Simulation summary

cubic BaTiO3 in Pm-3m, -0.75% biaxial strain in the (001) plane / GW (G₀W₀@LDA) / computed minimum vertical band gap 3.284 eV; vs experimental value: unstrained BaTiO3 (Pm-3m): band gap 3.41 eV (thermal gap from high-temperature equilibrium conductivity (above 600 C), conductivity minimum vs PO2)
GaAl2BN4 in P-6m2, at 2 GPa / HSE06+D3(BJ) / computed minimum vertical band gap 3.151 eV
3R-MoTe2 in R3m, at 1 GPa / optB88-vdW / computed minimum vertical band gap 1.089 eV; vs experimental value: MoTe2 (P63/mmc) at ambient pressure: smallest direct gap 1.06 eV (spectroscopic ellipsometry)
Ta₃SeI₇ in P6₃mc, pressure: 4 GPa / DFT (LDA) / computed minimum vertical band gap 0.582 eV
SbI₃, 2D sheet, +0.8% equibiaxial in-plane strain / HSE06@PBE / computed minimum vertical band gap 3.002 eV
Mg3H4O5 in P-3m1, +2% uniaxial strain along [1-100], other dimensions held / PBE0@PBE / computed minimum vertical band gap 6.620 eV
Cd4Zn2S5Te in P3m1, at 2 GPa / PBE0+D4 / computed minimum vertical band gap 1.825 eV
zinc-blende CdSe, under +2.25% shear between [001] and [110] / TPSS / computed minimum vertical band gap 0.662 eV; vs experimental value: unstrained CdSe (zincblende, F-43m): band gap 1.7 eV (300 K)
rock-salt MgTe, under biaxial strain of +1% in the (001) plane / HSE06@PBE / computed minimum vertical band gap 3.002 eV; vs experimental value: unstrained MgTe (F-43m): band gap 3.6 eV
W₂S₃Se, 2D sheet, +4% equibiaxial in-plane strain / PBE0@PBE / computed minimum vertical band gap 2.409 eV
Pb2SSe in R-3m / GW (G₀W₀@PBE) / computed minimum vertical band gap 0.823 eV; vs experimental value: PbS0.5Se0.5 (alloy, Fm-3m): band gap 0.33 eV (300 K)
Sn₂SiGeO₈ in Immm, under biaxial strain of +2% in the (001) plane / PBE0@PBE / computed minimum vertical band gap 3.044 eV